First-principles data

Formula, Space group, Case, experiment, Method, Result
GePtY, "Cmc2_1, #36", -, -, r2SCAN, crystal density 10.01 g cm⁻³; decomposition energy (negative if stable) 43 meV per atom; energy of cohesion 5.75 eV atom⁻¹; D(EF) 0.65 per eV per atom
Fe2Se4Sr, "I4/m, #87", -, -, r2SCAN+rVV10, volume 24.7 Å³/atom
RaWO4, I41/a, -, -, r2SCAN with spin-orbit coupling, r²SCAN spin-splitting energy ΔE at the VBM 0.000 meV; r2SCAN-calculated Rashba SOC parameter α of the VB edge 0.00 eV Å; CB-edge spin splitting Δc from r2SCAN 0.000 meV; Rashba parameter at the conduction band minimum (r2SCAN) 0.00 eV Å; valley splitting at the valence band maximum (r2SCAN) 0.000 meV
Ba3H3O, "P-31m, #162", -, -, r2SCAN+rVV10, E_form -1.15 eV atom⁻¹
BePt, "Pnma, #62", -, -, r2SCAN, net spin moment 0.00 μB/atom
AgLi2P, "P6_3/mmc, #194", -, -, HSE06, net spin moment 0.00 μB/atom
bismuth oxide (Bi2O3), "Iba2, #45", compare: structure, Bi2O3 (P-421c): volume 16.88 Å³/atom (diffraction); Bi2O3 (P21/c): formation enthalpy -577 kJ/mol (298 K), RPBE, V_RPBE 23.09 Å³/atom; ΔEf (RPBE) -1.068 eV atom⁻¹
CrRh2VO6, R3, -, -, r2SCAN+U, crystal density 6.56 g cm⁻³; decomposition energy (negative if stable) 25 meV per atom
Gd2NiGe2, C2/m, -, -, r2SCAN, crystal density 8.53 g cm⁻³; decomposition energy (negative if stable) -10 meV per atom; energy of cohesion 4.94 eV atom⁻¹; D(EF) 0.49 per eV per atom
KFe2OF5, P4/mmm, -, -, r2SCAN+U, computed Eg^dir 3.47 eV
Rb2SbBrCl4, Cm, -, -, a fit to the RPA's screening (on r2SCAN's bands), screening parameter 1.21 Å⁻¹
cobalt chloride (CoCl2), "P4_2/nmc, #137", -, CoCl2 (R-3m): density 3.356 g/cm³ (given as specific gravity), r2SCAN+U, crystal density 2.86 g cm⁻³; decomposition energy (negative if stable) 49 meV per atom
CoFeZr, "Imma, #74", -, -, r2SCAN, maximum atomic magnetic moment μ_max 2.56 μ_B; μ_0M_s 0.75 T; absolute spin polarisation at the Fermi level 14 %; energetic preference for ferromagnetism over the lowest-lying alternative ordering 35 meV per magnetic atom
MgZn2-type ScTc2, -, -, -, r2SCAN, volume 16.8 Å³/atom
GeNi6Sn2, "P-62m, #189", NM calculation, -, r2SCAN, crystal density 9.12 g cm⁻³; energy of cohesion 4.37 eV atom⁻¹; D(EF) 0.29 per eV per atom
F6Rb3Y, "Fm-3m, #225", -, F6Rb3Y (I4/mmm): volume 20.16 Å³/atom (diffraction), r2SCAN, volume 21.9 Å³/atom
I2Lu2Te, "P-3m1, #164", -, -, r2SCAN+rVV10, net spin moment 0.00 μB/atom
K3NaW2Tc2O12, I-42d, -, -, r2SCAN+rVV10, CBM effective mass 2.38 m₀
AuLiSn, "P6_3/mmc, #194", -, volume 19.01 Å³/atom (diffraction), r2SCAN, volume 19.3 Å³/atom
PbIn4Te3, I4/mcm, -, -, PBE, volume 32.0 Å³/atom
CaFeK7Y, "R-3m, #166", -, -, r2SCAN, crystal density 1.33 g cm⁻³; decomposition energy (negative if stable) 82 meV per atom; energy of cohesion 1.60 eV atom⁻¹
O5Ti4, "I4/m, #87", -, -, PBE, net spin moment 0.00 μB/atom
Ba2F5MnO, "Cmmm, #65", -, -, r2SCAN+U, crystal density 5.54 g cm⁻³; decomposition energy (negative if stable) 158 meV per atom
B6CaMnRe, "Imm2, #44", -, -, PBE, volume 9.6 Å³/atom
La2NaNbO6, "P2_1/c, #14", -, -, HSE06, volume 13.8 Å³/atom
cryolite-type sodium hexafluoronickelate(III), -, -, -, r2SCAN+U, computed Eg^dir 1.27 eV
La2PdSe4, P4/mmm, -, -, r2SCAN+rVV10, volume 26.7 Å³/atom
MgHfF6, P42/m, -, -, r2SCAN, net spin moment 0.00 μB/atom
ClGdMoO4, "C2/m, #12", -, -, r2SCAN+rVV10, E_form -2.74 eV atom⁻¹
B2 IrLu, "Pm-3m, #221", -, -, PBE, net spin moment 0.00 μB/atom
RbFeO2, I-42d, -, -, "r2SCAN linear response, Monte Carlo", antiferromagnetic ordering temperature T_N from linear-response exchange parameters 1023 K
RuB, P63/mmc, -, -, r2SCAN, volume 10.1 Å³/atom